Simulation summary

According to r2SCAN, Nd4PO4Cl (space group P-3m1, no. 164) has a surface energy weighted by Wulff facet area fractions of 0.65 J m-2, an area fraction of the dominant facet family in the Wulff shape of 65 %, an ECS flatness of 1.51, a Wulff shape elongation of 1, a Wulff shape sphericity Ψ of 0.83 and a nanoparticle formation energy (size 5 nm) of -3.014 eV per atom.

At the r2SCAN level, ErAuIn (space group P-62m) (remark: 4f moments left out) shows a net magnetic moment μ of 0.00 μB per atom.

At the RPBE level, the (001) surface of ThCo2GeAs (space group I4mm) shows a RPBE molecular adsorption energy of N2 of -0.56 eV.

According to HSE06+D3, Hg4Se3S5O28 (space group P1, no. 1) has a formation energy from the elements of -0.86 eV per atom.

At the r2SCAN level, BaSO4 (space group I-42m) shows a volume of 16.6 Å³/atom. Measurements on BaSO4 (Pnma) find a volume of 14.45 Å³/atom (diffraction).

At the r2SCAN level, Cs5Mo4O13(OH)3 (space group P1, no. 1) shows a formation energy from the elements of -2.00 eV per atom.

According to r2SCAN+rVV10, BaAlGeH (space group P3m1) has a theoretical minimum direct band gap of 1.42 eV.

At the VASP (PBEsol) level, 10^18.3 cm⁻³ As-doped ZnTe from growth at 700 °C and anion share 0.25 (remark: in holes, at the solubility limit) shows a base-10 logarithm of the doping limit per cm³ of 20.12.

According to r2SCAN, RbKGeF6 (space group F-43m, no. 216) has a net magnetic moment μ of 0.00 μB per atom.

According to r2SCAN+rVV10, ZrBr4 (space group Pca21, no. 29) has a formation energy from the elements of -1.58 eV per atom. In experiments on ZrBr4 (Pa-3), the formation enthalpy is -803 kJ/mol, or -1.66 eV/atom (298 K).

According to VASP (PBEsol), GaAs with 50% GaP, doped with 10^18.3 cm⁻³ Be, grown at 800 °C with anion share 0.6 and 10^−1 bar of hydrogen, annealed at 550 °C has a log₁₀ of the hole density in cm⁻³ of 18.23, a decimal logarithm of the compensation charge density in cm⁻³ of 13.64 and a solute supersaturation Δμ of -0.836 eV.

At the r2SCAN level, CsScH2As2O8 (space group P-1, no. 2) shows a formation energy from the elements of -1.92 eV per atom.

At the r2SCAN+rVV10 level, BaNH (space group Cmcm, no. 63) shows a net magnetic moment μ of 0.00 μB per atom.

According to PBEsol, Ce-doped {Ca9Y3}[Al8](Si9Al3)O48 has a host lattice parameter of 11.892 Å.

At the r2SCAN level, RaThN2 (space group R-3m, no. 166) shows a density of 9.74 g/cc and a cohesive energy of 5.50 eV per atom.

At the r2SCAN level, ZnBe2O3 (space group Cmc21, no. 36) shows a bulk modulus B of 197 GPa.

At the HSE06 level, Ba3(O2)2I2 (space group C2/c, no. 15) shows a theoretical band gap of 4.65 eV.

According to r2SCAN, ZnSeO3 (space group Pnma, no. 62) has a density of 5.57 g/cc, a decomposition energy (negative if stable) of 44 meV per atom and a cohesive energy of 3.65 eV per atom. Experimentally, ZnSeO3 (β) has a density of 4.71 g/cm³.

According to r2SCAN, the (001) surface of YNiIr2B2 (space group Cmmm) (no spin) has a surface energy γ of 2.00 J m-2.

According to r2SCAN, a neutral vacant O site (Va_O) in BaTa2O3(AsO4)2 (space group R-3m, no. 166) (O-rich) has a formation energy of 1.95 eV.

According to r2SCAN-D4, the ZIF built from Be nodes and linkers having F in position 2 and N in positions 4 and 5 has a density of 0.971 g/cc and a diameter of the largest sphere that fits in the pores of 10.7 Å.

According to r2SCAN, CaCu2 (space group Imma, no. 74) has a formation energy from the elements of -0.09 eV per atom.

According to r2SCAN, LuSF (space group I4/m, no. 87) has a formation energy from the elements of -3.13 eV per atom.

According to HSE06, BaZnTiSe4 (space group P4/nbm, no. 125) has a theoretical band gap of 2.63 eV.

At the r2SCAN level, the (111) TiPtAu surface (space group P4/nmm, no. 129) shows a surface energy γ of 1.61 J m-2.

At the r2SCAN level, Ba2PdO3 (space group Immm) shows a bulk modulus B of 97 GPa.

At the r2SCAN level, the (110) AcRuSi3 surface (space group I4mm, no. 107) shows a surface energy γ of 1.21 J m-2.

According to PBE, the (10-14) NiPt2B2 surface (space group R-3m, no. 166) (no spin) (remark: perhaps lowered by a distortion) has a surface energy γ of 1.09 J m-2.

According to r2SCAN+rVV10, the (100) BeUO4 surface (space group Cmcm, no. 63) has a surface energy γ of 0.74 J m-2.

According to r2SCAN, ScMg2Al20 (space group Amm2, no. 38) (no spin) has a formation energy from the elements of -0.06 eV per atom.

According to VASP (RPBE), the bimetallic Rh-on-Ru(0001) system at an imposed strain ε = −1.5% has an ε_d of -1.97 eV, a lowest second-layer exchange energy of 0.32 eV, an OH scaling-relation residual of 0.05 eV, a η_ORR of 1.08 V and a hydrogen overvoltage of 0.07 V.

According to a hybrid's calculation of manganese's light (HSE06 ΔSCF on r2SCAN+U's structure, scaled to measurement), NaInW2O8 (space group P2/c) has a photon energy of the ²E_g → ⁴A_2g line of tetravalent manganese of 1.82 eV.